Calculations on W₂CoPt [#25] with r2SCAN yield a V/N of 14.2 A^3/atom.
With PBEsol, we obtain for AgIn [R-3m] a ΔEf of 0.00 eV atom⁻¹.
With PBE, we obtain for delta-tungsten mononitride [#187] (remark: without LO-TO splitting) a top zone-centre optical mode of 456 cm^-1.
With LDA, we obtain for PrN [Fm-3m] a N(E) within ~0.2 eV of EF of 3.780 states/eV per atom, an avg. Fermi velocity vF of 0.638 10⁵ m/s, an electron spin polarization in an energy window around EF of 92.27 % and a maximum atom-resolved spin moment of 1.669 μB.
Calculations on InGa₅P₃As₃ [#6] (-3% strain applied along the [100] axis) with PBEsol yield a me* of 0.06 m_e.
With PBEsol+D3(BJ), we obtain for orthorhombic perovskite sodium magnesium trifluoride a calculated direct gap Eg,dir of 6.971 eV.
With SevenNet-l3i5 (machine-learned potential), we obtain for CuAu-ordered InGaSb₂ [#115] a VRH shear modulus G of 14.85 GPa, a Hill Young's modulus EH of 38.65 GPa, an elastic stiffness constant C11 of 56.34 GPa, an elastic stiffness constant C12 of 18.00 GPa, an elastic stiffness constant C13 of 24.43 GPa and an elastic stiffness constant C33 of 46.19 GPa.
Calculations on MnPS3 [C2/m] (-4.5% uniaxial strain along [100]) with mBJ yield a total magnetic moment per atom of 0.00 μB per atom.
With PBEsol, we obtain for maricite-type sodium manganese orthophosphate (-1.5% biaxial strain parallel to (100)) (remark: not the ground state; doubtful) a direction-averaged hole mass mh (harmonic mean) of 4.386 m_e.
With PET-MAD-S 1.6 (machine-learned potential), we obtain for TlScF₄ [#123] (+2% strain applied along the [001] axis) a V/N of 18.1 A^3/atom.
Calculations on In₂ScAlN₄ [#160] (+1% biaxial strain parallel to (0001)) with SevenNet-0 (machine-learned potential) yield a strain energy Es of 2.583 meV per atom and a mean biaxial stress (tension positive) of 3.539 GPa.
Calculations on RuV₃O₈ [#47] with PET-OMat-S (machine-learned potential) (remark: doubtful: it relaxed to a cell whose proportions differ from the given one's by over 8%) yield a B0 of 227 GPa.
Calculations on Pb₅C₄Ge [#156] with PET-OMAD-S (machine-learned potential) (remark: without LO-TO splitting) yield a top zone-centre optical mode of 531 cm^-1.
With r2SCAN, we obtain for La₂YAl₃O₉ [#123] ((001) biaxial strain, ε∥ = +1.5%, ε⊥ = 0) an average nearest-neighbor distance ⟨dNN⟩ of 2.041 Å, a minimum first-shell coordination distance d_min of Y of 2.625 Å and a longest center-to-vertex distance in the Y coordination polyhedron of 2.693 Å.
With PET-OMAD-S (machine-learned potential), we obtain for Au₂Ag₃Pd₃In₂ [#6] (Pm atomic arrangement with 58% mixed pairs) a ΔEf of -0.08 eV atom⁻¹.
With PBE+D3(BJ), we obtain for indium(II) telluride [#12] (-1.5% biaxial strain parallel to (001)) a longest center-to-vertex distance in the Te coordination polyhedron of 2.906 Å and a (001) out-of-plane strain of 3.132 %.
Calculations on Ga₄PAs₃ [#38] (-1.5% biaxial strain parallel to (001)) with PBEsol yield a lowest optical phonon frequency at Γ (imaginary shown as negative) of 56.41 cm^-1.
With PBE, we obtain for β-Y2Si2O7 [C2/m] (+0.5% uniaxial strain along [010]) an a of 6.911 Å, a b lattice parameter of 9.110 Å, a c-axis lattice parameter of 4.771 Å, a mass per unit volume of 3.913 g/cm3, an average nearest-neighbor distance ⟨dNN⟩ of 1.756 Å and a minimum first-shell coordination distance d_min of Y of 2.260 Å. Experimentally, Y2Si2O7 (C2/m) has a = 6.873, b = 8.97, c = 4.718 Å (298 K, on the paper's own axes). Experimentally, unstrained Y2Si2O7 (keiviite, monoclinic, thortveitite group, C2/m) has a density of 4.05 g/cm³.
With PBEsol, we obtain for K₂NaCl₃ [#164] (-0.75% biaxial strain parallel to (0001)) an a of 4.218 Å, a c-axis lattice parameter of 10.59 Å, a mass per unit volume of 2.111 g/cm3, an average nearest-neighbor distance ⟨dNN⟩ of 2.976 Å, a minimum first-shell coordination distance d_min of K of 3.079 Å and a longest center-to-vertex distance in the K coordination polyhedron of 3.082 Å.
Calculations on ZrTiN2 [C2/m] (-4.5% uniaxial strain along [001], other dimensions held) with vdW-DF-cx yield a calculated energy band gap of 0.00 eV.
With PBE, we obtain for elemental manganese [#213] a N(E) within ~0.4 eV of EF of 1.544 states/eV per atom.
Calculations on Sc [Im-3m] with PBEsol yield a mass per unit volume of 3.127 g/cm3, an average nearest-neighbor distance ⟨dNN⟩ of 3.142 Å, an a of 3.628 Å and an average distance from the Sc site to its 8 nearest neighbors of 3.142 Å. Measurements on Sc (Im-3m) find a = 3.752 Å (β, bcc, 1623 K). Measurements on Sc (hex, P63/mmc) find a density of 2.99 g/cm³.
Calculations on Co₈GeSi₇ [#8] with r2SCAN yield a N(E) within ~0.4 eV of EF of 0.285 states/eV per atom, an electron spin polarization in an energy window around EF of -6.99 % and a maximum atom-resolved spin moment of 0.551 μB.
With GW (G0W0 from LDA), we obtain for beta-silver sulfoiodide a calculated energy band gap of 1.25 eV. As measured, Ag3SI (Pm-3m) has an optical gap of 1.11 eV (β, 298 K, annealed, photoacoustic spectroscopy).
Calculations on MnTe [R-3m] with vdW-DF-cx yield a total magnetic moment per atom of 0.00 μB per atom.
Calculations on ideal β-cristobalite germanium oxide (with the lattice vectors of TiO₂) with PBEsol (remark: doubtful) yield a lowest optical phonon frequency at Γ (imaginary shown as negative) of 55.96 cm^-1 and an average ε∞ of 2.983. Experimentally, unstrained GeO2 (P42/mnm) has an electronic permittivity of 4.1 (in the basal plane).
With PBE, we obtain for ZrFeAl [#38] a V/N of 15.9 A^3/atom.
With PBEsol, we obtain for PbSrPt₂O₆ [#187] a V/N of 14.0 A^3/atom.
Calculations on NbTi₅C₂N₂ [#5] (-2% biaxial strain parallel to (001)) with r2SCAN yield a longest center-to-vertex distance in the N coordination polyhedron of 2.124 Å and a (001) out-of-plane strain of 1.338 %.
With PBEsol, we obtain for Sr2ScTaO6 [C2/c] (+1.5% biaxial strain in the (001) plane) a longest center-to-vertex distance in the Sc coordination polyhedron of 2.122 Å and a (001) out-of-plane strain of -1.117 %.
Calculations on PbB₂GeO₆ [#148] with SevenNet-0 (machine-learned potential) yield a lowest optical phonon frequency at Γ (imaginary shown as negative) of 83.90 cm^-1.
With vdW-DF-cx, we obtain for layered lithium cobaltate (remark: without LO-TO splitting) a top zone-centre optical mode of 578 cm^-1. When LiCoO2 (R-3m) is measured, the highest zone-centre phonon is 595 cm⁻¹ (rhombohedral layered, Raman spectroscopy).